Calculated properties

At the HSE06 level, KTaO3 (Pm-3m) (-1.2% biaxial strain in the (001) plane) shows a calculated direct band gap of 3.679 eV. Measurements on unstrained KTaO3 (Pm-3m) find a smallest direct gap of 4.15 eV (295 K, spectroscopic ellipsometry).

According to optB86b-vdW, a 2D form of SnTe has a calculated direct band gap of 0.669 eV.

At the HSE06 level, BaPbTi2O6 (Pm) shows a calculated direct band gap of 3.197 eV.

At the r²SCAN0 level, Ta2O5 (Pbam) shows a calculated direct band gap of 5.448 eV. Experiment gives Ta2O5 (Amm2) a band gap of 4.0 eV (powder, diffuse reflectance).